Simulation summary

According to PBEsol, Fe₄IrGa₅ (#123) has an E_form of -0.20 eV/atom.
At the r2SCAN+D3(BJ) level, CSe₂ (#62) shows an electron band mass of 1.27 m_0.
At the rSCAN level, In3Ga2AlP6 (Pm) (+2.25% shear strain between [010] and [100]) shows an electron band mass of 0.13 m_0.
According to PBEsol+DMFT, Fe₂PtAlC (#123) has a long-time d-shell moment in the paramagnet (maximum over sites) of 0.981 μ_B, a max. d-shell μ_inst of 1.944 μ_B and a quasi-particle mass in units of the bare band mass of 2.504.
At the vdW-DF level, RuCoCuAl (#99) (sheared by +4.5% between the [001] and [110] axes) shows an average DOS within approximately ±0.2 eV of the Fermi level of 1.232 states/eV per atom, an average Fermi velocity of 2.530 10⁵ m/s, a spin polarisation near the Fermi level of -35.61 % and a highest spin moment of any atom of 0.911 μ_B.
According to mTASK, RhBiSe (P213) (at 6 GPa) has an onset of the high-absorption region (α ≥ 10/μm) of 1.316 eV, a reflectance at 589 nm of 50.92 %, an index of refraction n for 589 nm light of 4.669, an extinction coefficient k at 589 nm of 2.433, an index of refraction n for 193 nm light of 1.220 and an extinction coefficient k at 193 nm of 2.114.
According to mTASK, Mg5TeSe4 (Immm) (+1% biaxial strain in the (100) plane) has an orientationally averaged effective hole mass (harmonic average) of 0.461 m_0.
According to AM05, V₃Pd (#221) has a mean atomic volume of 13.5 Å³ per atom. Experimentally, V3Pd (Pm-3n) has a volume of 13.96 Å³/atom (diffraction).
At the rSCAN level, Rb₂TlAs (#38) (using the Cs₂TlAs cell parameters) shows a calculated min. direct gap of 0.476 eV.
At the rev-vdW-DF2 level, GeIBr2 (C2/m) (at 1 GPa) shows an electron band mass of 0.77 m_0.
At the SOGGA level, CdZn₅S₆ (#146) (+4.5% strain applied along the [11-20] axis) shows a calculated electronic band gap of 1.59 eV.
According to SevenNet-l3i5+D3(BJ) (machine-learned potential), C₂H₂Cl₄ (#14) (at a pressure of 1.5 GPa) has a mean atomic volume of 15.8 Å³ per atom.
At the HSE06 level, Th₄N₂Bi₂SO (#21) ((100) in-plane biaxial strain of +1.5%) shows a mean atomic volume of 23.8 Å³ per atom.
At the r2SCAN level, Ba₂ScAuO₆ (#225) (remark: doubtful) shows an electron band mass of 0.53 m_0.
At the MACE-MPA-0 (machine-learned potential) level, B₅N₃As₂ (#8) (remark: doubtful: it relaxed to a cell whose proportions differ from the given one's by over 8%) shows a Debye temperature ΘD from the average sound velocity of 838.1 K.
At the r2SCAN0 level, SrGa₂P₂ (#194) shows a calculated electronic band gap of 1.39 eV.
At the HSE06 level, Pb₂CdS₂Se (#71) shows a theoretical density of 7.332 g/cm3 and a ⟨dNN⟩ of 2.867 Å.
According to LDA, TiMoReS₆ (#156) has an average DOS within approximately ±0.2 eV of the Fermi level of 0.513 states/eV per atom and a highest spin moment of any atom of 0.000 μ_B.
At the r2SCAN+rVV10 level, WMoTe4 (Cmm2) shows an electron band mass of 0.59 m_0.
According to HSE06, TiCr₂AlC₂ (#194) has a total magnetic moment per atom of 0.79 μB/atom.
According to PBEsol, Cd2GeSe4 (I-42m) has a compression modulus of 29 GPa.
At the MACE-MPA-0 (machine-learned potential) level, NiPdSi (#129) shows a mean atomic volume of 14.1 Å³ per atom.
At the HSE06 level, CoNi₃ (#139) (remark: doubtful: the reference from which the result counts may be unsound) shows an E_form of -0.10 eV/atom.
At the HSE06 level, Hg₃SnSe₂Br₆ (#12) shows a mean Sn-site bond distance (CN = 6) of 2.621 Å.
According to r2SCAN, ZrTeF₂ (#59) has an orientationally averaged effective hole mass (harmonic average) of 0.539 m_0 and a median photon energy hν for optical transitions of 3.655 eV.
According to HSE06, monoclinic HfO2 (P21/c) (+1.5% shear strain between [010] and [001]) has a calculated electronic band gap of 5.70 eV. As measured, unstrained HfO2 (monoclinic, P21/c) has a band gap of 5.7 eV.
According to optPBE-vdW, Ni₃PdSn₃ (#8) (remark: doubtful: it includes the strain energy of another functional's geometry) has an E_form of -0.15 eV/atom.
At the PBEsol level, Ta2Ni (I4/mmm) shows a mean atomic volume of 15.2 Å³ per atom. In experiments on Ta2Ni (I4/mcm), the volume is 15.69 Å³/atom (diffraction).
According to WC, PbZrO₃ (#148) (+0.5% strain applied along the [0001] axis) has a calculated electronic band gap of 2.86 eV.
At the revTPSS level, Zn₂SeTe (#8) (remark: doubtful: it includes the strain energy of another functional's geometry) shows an E_form of -0.47 eV/atom.
According to B1WC, Cu₂CdGeTe₄ (#121) (-1% strain applied along the [001] axis) has a calculated electronic band gap of 0.67 eV.
According to r2SCAN+SOC, IrO2 (P42/mnm) (+2.25% shear strain between [100] and [001]) has an average DOS within approximately ±0.2 eV of the Fermi level of 0.456 states/eV per atom, an energy difference ΔE with respect to the unstrained lattice of 1.942 meV per atom and a shear stress of 2.595 GPa.